1. ordered Sn0.5Ge0.5O2 (space group No. 109): DFT (r2SCAN) cell volume per atom 10.7 Å^3/atom
2. Lu2Si2O7 (lutetium disilicate) (space group No. 227): DFT-PBEsol cell volume per atom 9.8 Å^3/atom; vs measured: Lu2Si2O7 (C2/m): volume = 12.51 Å³/atom (293 K, diffraction)
3. RbAuTeSe2 (space group No. 15): PET-OMat-S (machine-learned potential) cell volume per atom 33.8 Å^3/atom
4. SrSi2 (space group P-3m1): PET-OMAD-S (machine-learned potential) cell volume per atom 22.6 Å^3/atom; vs measured: SrSi2 (P4332): volume = 23.04 Å³/atom (diffraction)
5. RuSn2 (space group No. 140), (110) in-plane biaxial strain of +2%: PET-OMAD-S (machine-learned potential) cell volume per atom 19.6 Å^3/atom; vs measured: unstrained RuSn2 (I4/mcm): volume = 19.37 Å³/atom (diffraction)
6. Al2Se5 (space group No. 87): hybrid DFT (HSE06) cell volume per atom 25.1 Å^3/atom
7. Au5In (space group No. 189): PET-MAD-S 1.6 (machine-learned potential) cell volume per atom 18.4 Å^3/atom
8. Li2AcAlTe2SeS (space group No. 8): DFT-PBEsol cell volume per atom 24.5 Å^3/atom
9. Ge3Se4O2 (space group No. 1): r2SCAN-L cell volume per atom 23.4 Å^3/atom
10. β-tungsten diphosphide: DFT (r2SCAN) cell volume per atom 14.8 Å^3/atom; vs measured: volume = 14.64 Å³/atom (diffraction)
11. La2Ge2Se (space group No. 166), at a pressure of 8 GPa: r2SCAN+SOC cell volume per atom 23.6 Å^3/atom
12. RbMgSbBr6 (space group No. 149): PET-OMat-S (machine-learned potential) cell volume per atom 38.6 Å^3/atom
13. ordered ZnS0.25Se0.75 (space group No. 8): DFT (r2SCAN) cell volume per atom 21.9 Å^3/atom
14. ordered Ga0.5Al0.5N (space group No. 166), at a pressure of 8 GPa: r2SCAN-L cell volume per atom 8.6 Å^3/atom
15. CaLaGaSi (space group Amm2): PET-OMat-S (machine-learned potential) cell volume per atom 26.2 Å^3/atom
16. Sr2PdCuN (space group No. 123): hybrid DFT (HSE06) cell volume per atom 21.0 Å^3/atom
17. Cd2Pd3Si (space group No. 166): DFT (r2SCAN) cell volume per atom 16.5 Å^3/atom
18. HgCdSe2 (space group Cm), at 4 GPa: Stillinger-Weber (force field) cell volume per atom 26.1 Å^3/atom
19. SrZnO2 (strontium zincate) (space group No. 62), at a pressure of 4 GPa: r2SCAN+D3(BJ) cell volume per atom 13.1 Å^3/atom; vs measured: SrZnO2 (Pnma) at ambient pressure: volume = 13.90 Å³/atom (diffraction)
20. CaSrSb (space group No. 139): DFT (LDA) cell volume per atom 31.6 Å^3/atom
21. LaYO3 (lanthanum yttriate) (space group No. 11): DFT-PBEsol cell volume per atom 18.2 Å^3/atom
22. ordered Mg0.4Cd0.6S0.8Te0.2 (space group No. 160): MACE-MPA-0 (machine-learned potential) cell volume per atom 27.3 Å^3/atom
23. Lu2S2Te (space group No. 71): DFT-PBEsol cell volume per atom 27.2 Å^3/atom
24. K2CaI4 (space group No. 12): DFT (r2SCAN) cell volume per atom 42.5 Å^3/atom